DFT results

| Formula | Symmetry | System | Functional | Remark | Result | experiment |
|---|---|---|---|---|---|---|
| Al₅As₂Sb₃ | Cm, #8 | P_Sb (site 2 of 2), 1/9 substitution | r²SCAN | - | unit-cell edge length a 7.254 Å; lattice parameter b 20.98 Å; lattice parameter c 4.190 Å; ⟨dNN⟩ (dopant site, 4-fold coordination) 2.417 Å; relative variation of the volume per atom -2.388 % | - |
| Cu₂O(101) surface | P4₃2₁2, #96 | film thickness 7.0 Å | r2SCAN+D3(BJ)-ATM | doubtful: the cells may differ in a second way, such as a distortion that only some of them made, so their differences needn't come from the stated change | E_vac − E_CBM 4.41 eV | Cu2O (cuprite, Pn-3m): electron affinity = 3.1 eV (300 K, approximate) |
| Hg₂NbF₆(101̄0) surface | P3̄1m, #162 | film thickness 17.3 Å | HSE06 | doubtful | work function φ 6.32 eV | - |
| Mg₂Pd₄Sn₃ | - | (001) surface slab, t_film ≈ 9 Å, surface ∥ parent {0001}_hex, Ga replacing the outermost Sn | optB88-vdW | - | work function φ 4.80 eV | - |
| WNi₃(100) surface | I4/mmm, #139 | film thickness 8.9 Å | HISS+SOC | - | work function φ 4.98 eV | - |
| MgCd2HgS4 | I-42m | - | r²SCAN | - | unit-cell edge length a 5.827 Å; lattice parameter c 11.69 Å | - |
| CaAg8Zn4 | C2/m | neutral Ca interstitial, 26-atom cell | r²SCAN | - | max. displacement of host atoms 2.523 Å | - |
| MgCu₂SiS₂Se₂(110) surface | Fmm2, #42 | film thickness 11.0 Å | N12-SX | - | E_vac − E_CBM 3.90 eV | - |
| Ti₃Ru₂(101) surface | P4/mmm, #123 | film thickness 9.0 Å | GGA-PBEsol | - | work function φ 3.88 eV | - |
| PtTe | - | (101) film, about 14 Å thick | HSE06 | doubtful | calculated electronic band gap 0.47 eV | - |
| Ga6SbAs5 | P31m | Be substituting for Ga (site 2 of 3), 1 in 18 | r²SCAN | - | unit-cell edge length a 6.972 Å; lattice parameter c 6.642 Å; ⟨dNN⟩ (dopant site, 4-fold coordination) 2.312 Å; relative variation of the volume per atom -1.612 % | - |
| Ba3SiO | Pnma | (001) surface, 3.7 Å film | HSE06 | - | ionization energy 2.17 eV | - |
| RbKAu₂(010) surface | Amm2, #38 | film thickness 4.7 Å | HSEsol | - | ionization energy 1.87 eV | - |
| Ti3TaC2As2 | P3m1 | B substituting for C (next to 6 Ti), 1 in 8 | GGA-PBEsol | - | substitutional energy 0.90 eV | - |
| URhIn(101̄0) surface | P6̄2m, #189 | film thickness 18.5 Å | LDA | - | DOS near EF (about ±0.2 eV) 2.393 states/eV per atom; DOS spin polarization near EF 62.98 %; largest atomic spin magnetic moment 1.919 Bohr magnetons | - |
| TiMn2S6 | - | neutral S vacancy (next to 3 Mn) in a sheet, 27-atom cell | r²SCAN | - | net spin magnetic moment per cell 20 Bohr magnetons; largest atomic spin magnetic moment 3.510 Bohr magnetons | - |
| GaAlSe₃ | - | Sn_Ga in a sheet, 1/6 substitution | HSE12s | - | calculated largest energy gap near the Fermi level 1.364 eV; calculated energy of the lowest unoccupied state relative to the highest occupied state 0.881 eV; net spin magnetic moment per cell 1 Bohr magnetons; largest atomic spin magnetic moment 0.201 Bohr magnetons | - |
| Rh₂Zn₄GeSi | P6̄m2, #187 | Au_Rh (next to 3 Ge and 8 Zn), 1/8 substitution | HISS | - | DOS near EF (about ±0.4 eV) 0.126 states/eV per atom | - |
| ZrSn₂S₄Se₂ | C2/m, #12 | As_Se, 1/12 substitution | r²SCAN | - | calculated largest energy gap near the Fermi level 0.233 eV; calculated energy of the lowest unoccupied state relative to the highest occupied state 0.000 eV | - |
| In₅P₂As₃(100) surface | I4̄m2, #119 | film thickness 4.2 Å | HISS | - | calculated electronic band gap 2.45 eV | In5P2As3 (alloy, F-43m): band gap = 0.79 eV (film, 77 K, photoluminescence) |
| Ir₂ZnGa | P4/mmm, #123 | neutral Ir_Zn, 32-atom simulation cell | GGA-PBEsol | - | DOS near EF (about ±0.4 eV) 0.372 states/eV per atom | - |
| tetragonal Cu₂CdGeSe₄ | - | Sn_Cd, 1/4 substitution | r²SCAN | - | unit-cell edge length a 5.852 Å; lattice parameter c 10.98 Å; ⟨dNN⟩ (dopant site, 4-fold coordination) 2.848 Å; relative variation of the volume per atom 1.760 % | - |
| HfTa2Rh3Zn6 | Cmm2 | - | r²SCAN | - | mean bond length at the Hf site for 14-fold coordination 2.936 Å | - |
| CaSnO₃ | Cmcm, #63 | - | LDA | doubtful: it includes the strain energy of another functional's geometry | heat of formation -2.68 eV per atom | - |
| AgCu₅(110) surface | Amm2, #38 | film thickness 4.4 Å | AM05 | - | work function φ 4.15 eV | - |
| stannite Cu₂CdSnTe₄ | - | S_Te, 25% S substitution | revPBE0 | - | calculated energy of the lowest unoccupied state relative to the highest occupied state 1.350 eV | - |
| BaRhPtIn₂(100) surface | P4/nmm, #129 | film thickness 9.3 Å | GGA-PBEsol | - | work function φ 3.63 eV | - |
| HfTi₄Se₈Te₂ | P3̄m1, #164 | Al_Ti (site 1 of 2), 1/12 substitution | rVV10 | - | DOS near EF (about ±0.4 eV) 0.422 states/eV per atom | - |
| Sc₄InBiN₂ | P6̄m2, #187 | neutral v_Bi, pure-element reservoirs, 32-atom supercell | r2SCAN+SOC | doubtful: it includes the strain energy of another functional's geometry | formation enthalpy 0.71 eV | - |
| RuCo₄Al₅ | Cmmm, #65 | - | GGA-PBEsol | - | unit-cell edge length a 4.029 Å; lattice parameter b 20.12 Å; lattice parameter c 2.885 Å; ρ_calc 6.698 g/cm3; average distance from each atom to its closest neighbor 2.447 Å; mean bond length at the Al site for 8-fold coordination 2.477 Å | - |
| YZr2Zn | P4mm | neutral Y vacancy, 32-atom cell, from the pure elements | r²SCAN | - | formation enthalpy 1.45 eV | - |
| Fe₂Pt₄Pd₃ | C2/m, #12 | - | GGA-PBEsol | - | DOS near EF (about ±0.2 eV) 0.939 states/eV per atom; DOS spin polarization near EF -23.04 %; largest atomic spin magnetic moment 3.223 Bohr magnetons | - |